Simulation summary

When simple cubic Sn is calculated with LDA, the volume per atom is 27.5 Å³ per atom. Experimentally, Sn (I41/amd) has a volume of 27.06 Å³/atom (298 K, diffraction). We ran PET-OMat-S (machine-learned potential) on ordered AlP0.5As0.5 [R3m, no. 160] (+2.4% biaxial strain in (0001), no Poisson relaxation) and found that its ΔE vs. the undeformed cell is 13.98 meV per atom and its half-trace of the in-plane stress tensor (compression negative) is 4.003 GPa. When MgPt [P213, no. 198] is calculated with r2SCAN, the mean density of states in a window of roughly ±0.2 eV centred on EF is 0.384 states/eV per atom. We ran r2SCAN+D3(BJ) on BaNaAgSnSe4 [C2, no. 5] and found that its volume per atom is 28.5 Å³ per atom. When Ca3CrN3 [P63/m, no. 176] (pressurized to 5 GPa) is calculated with PBE, the magnetic moment is 0.12 μB per atom. We ran WC on HfRhGe [P-62m] and found that its mean density of states in a window of roughly ±0.2 eV centred on EF is 0.659 states/eV per atom. We ran r2SCAN on W2MoN3 [Amm2, no. 38] (+2% biaxial strain in (001), no Poisson relaxation) and found that its mean density of states in a window of roughly ±0.2 eV centred on EF is 0.543 states/eV per atom and its half-trace of the in-plane stress tensor (compression negative) is 17.36 GPa. We ran WC on a nanosheet of CoCl2 and found that its electron affinity is 6.09 eV. We ran LDA on Mg3SeTe2 [P-6m2, no. 187] and found that its theoretical bandgap is 0.42 eV. When MnPS3 [C2/m, no. 12] ([010] axis strained uniaxially by +0.75%) is calculated with rev-vdW-DF2, the volume per atom is 20.0 Å³ per atom. We ran PBEsol on TaVO5 [I4mm, no. 107] (in the TaNbO5 lattice) (remark: doubtful: the gap is so narrow that the bands may be crossed or inverted) and found that its theoretical bandgap is 0.06 eV. We ran PBE on PbSnCl4 [R-3m, no. 166] (-1.2% equibiaxial strain in (11-20)) and found that its c is 24.00 Å, its ρ is 4.541 g/cm³, its average nearest-neighbor distance ⟨dNN⟩ is 2.994 Å, its min. Sn–1NN distance is 2.982 Å, its longest center-to-vertex distance in the Sn coordination polyhedron is 3.040 Å and its strain perpendicular to the (11-20) plane is 1.432 %.